* InGaZnO$_4$ (R3m), +2% biaxial strain in the (0001) plane: DFT-PBE (remark: doubtful) m$_h$* (harmonic average over directions) 1.868 m_0
* 2H-WS$_2$: GFN1-xTB (tight binding) m$_h$* (harmonic average over directions) 0.640 m_0; vs experiment: WS2 (single layer, P63/mmc): hole mass = 0.4 m_e (monolayer, film, 110 K, ARPES)
* B$_2$Al$_5$P$_2$As$_5$ (R3m): PBE+D3 m$_h$* (harmonic average over directions) 0.253 m_0
* Cs$_2$TiGe$_3$O$_9$ (P6$_3$/m): DFT-PBE m$_h$* (harmonic average over directions) 3.621 m_0